Calculated properties

| crystal | symmetry | measured | method | bulk modulus B [GPa] |
|---|---|---|---|---|
| WN | Pm-3m | WN (P-6m2): bulk modulus = 342 GPa (powder, hydrostatic volume compression) | r2SCAN | 374 |
| HfSiO4 | I41/amd | - | r2SCAN | 237 |
| cubic TiCoCuSn | F-43m | - | r2SCAN | 151 |
| orthorhombic LiAlGeO4 | Imma | - | r2SCAN | 185 |